* zinc germanium nitride (R-3m), (0001) in-plane biaxial strain of -3.6%: PET-MAD-S 1.6+D3(BJ) (machine-learned potential) volume 9 Å³/atom [lab value: unstrained ZnGeN2 (Pna21): volume = 11.40 Å³/atom (diffraction)]